Simulation summary

ZrTeSe₄ (P2/m), 2D sheet, 1 layer thick / r²SCAN / calculated min. direct gap: 1.215 eV
perovskite LuGaO3 (Pnma) / HSE / calculated min. direct gap: 5.715 eV
TaScS₄ (P2/m), 2D sheet, number of layers: 2 / DFT-LDA (remark: doubtful: the gap is so narrow that the bands may be crossed or inverted) / calculated min. direct gap: 0.083 eV
CdCa₂AsSb(100) (Cmc2₁), 8.8 Å thick film / HSEsol / calculated min. direct gap: 1.099 eV
beta-Ge₃N₄(101̄0), 13.9 Å thick film / HSE / calculated min. direct gap: 3.382 eV
Zn₃MgSSe₃(010) (Cm), 10.0 Å thick film / HSE / calculated min. direct gap: 3.259 eV
InLi₂SbSe₄(100) (I4̄m2), 5.6 Å thick film / r²SCAN / calculated min. direct gap: 0.955 eV
LiO (Pnma), (001) surface, 15.4 Å film / HSE / calculated min. direct gap: 4.048 eV; vs experimental value: bulk LiO (P63/mmc): optical gap = 3.0 eV (powder, 295 K, UV/Vis diffuse reflectance)